1. Co3Ga2B2 [Cmmm]: HSE06 volume 9.6 Å³/atom
2. Pb4S2SeTe [R-3m], R-3m configuration, 20% heteroatomic pairs: r2SCAN volume 29.3 Å³/atom
3. LiAgSiSSe2 [P21]: PBEsol volume 21.9 Å³/atom
4. gallium sesquisulfide [Cm]: PBEsol volume 23.4 Å³/atom; vs experiment: Ga2S3 (Cc): volume 21.34 Å³/atom (294 K, diffraction)
5. NiCu5Co4 [P2/m], +0.8% [100] uniaxial strain: EAM (force field) volume 11.4 Å³/atom
6. CuRu4Ta3 [Pmmm], -1% [001] uniaxial strain: PBEsol volume 14.8 Å³/atom
7. GeSnO2Cl2 [P4mm]: LDA volume 15.8 Å³/atom
8. Hg6La2SiGe [Amm2]: HISS volume 23.8 Å³/atom
9. ordered InP0.5As0.5 [P-4m2]: PBEsol+D3(BJ) volume 25.9 Å³/atom
10. disodium dimolybdate [P-1]: PBEsol volume 14.3 Å³/atom
11. Ca2Sr2P2Se [I4/mmm], pressure: 1 GPa: r2SCAN volume 30.5 Å³/atom
12. beta-tin(II) sulfide [Cmcm]: rev-vdW-DF2 volume 24.1 Å³/atom; vs experiment: SnS (Pnma): volume 24.19 Å³/atom (diffraction)